DFT results

DFT (PBEsol) gives Lu5O12TlW [P1] (remark: doubtful) an electron effective mass m* of 0.84 mₑ.

r2SCAN meta-GGA predicts that Ga4HgP4S [R3m] (remark: doubtful) has a phonon thermal conductivity along the c-axis at 300 K of 2.328 W/(m K).

DFT-LDA predicts that CsMgSb [P4/nmm] has a formation energy per atom of -0.7 eV per atom.

r2SCAN+D3(BJ) gives dehydroxylated pyrophyllite (Al2O11Si4) (biaxially strained by +2.25% in the (001) plane, cell otherwise fixed) an E_strain of 13.17 meV per atom and a mean in-plane normal stress in the tension-positive convention of 7.500 GPa.

DFT (PBEsol) gives CsCaBr2Cl [Cmmm] (remark: doubtful) a hole conductivity effective mass (directional harmonic mean) of 1.243 mₑ.

r2SCAN+rVV10 predicts that Rb4RhO4 [C2/m] (remark: doubtful) has an electron effective mass m* of 3.62 mₑ.

DFT (PBEsol) predicts that HfTiNbCu [P4mm] has a lowest Γ-point phonon frequency excluding acoustic modes (imaginary reported as negative) of 112.0 cm⁻¹, a 300 K lattice-scattering resistivity in the basal plane of 34.03 μΩ-cm, a ρ_c (phonon-limited, 300 K) of 46.99 μΩ-cm, a total EPC strength λ of 0.872 and an electron mean free path at 300 K of 2.330 nm.

r2SCAN meta-GGA predicts that In2SSn [I-42d] ((001) biaxial strain, ε = +0.75%) has a calculated band gap of 0.0 eV.

HSE06 hybrid DFT predicts that LiNa3Te2 [P-4m2] has a formation energy per atom of -1.1 eV per atom.

DFT (PBEsol) predicts that AlCu2GaS3Se [P1] has an electron effective mass m* of 0.15 mₑ.

Measurements on Ba2BiO6Ta (R-3) find a band gap of 3.2 eV (film, 40 nm, optical absorption). HSE06 hybrid DFT predicts that monoclinic Ba2BiO6Ta (uniaxial strain ε = +1% along [001]) has a calculated band gap of 3.5 eV.

DFT-LDA gives C4CuGaN4 [P-43m] a volume per atom of 19 Å³ per atom.

r2SCAN meta-GGA gives CuSe3SrY [Cmcm] an electron effective mass m* of 0.63 mₑ.

MS2 gives Se4Si3 [Pbam] (uniaxial strain ε = +1.6% along [010]) a calculated band gap of 0.0 eV.

DFT-LDA gives AsP3 [R3] a calculated smallest direct gap of 1.379 eV.

r2SCAN meta-GGA gives AuCuZr [P-6m2] an a-axis lattice constant of 4.472 Å, a lattice parameter c of 2.934 Å, a crystal density of 11.49 g cm⁻³ and a mean distance to the closest neighbouring atom of 2.699 Å.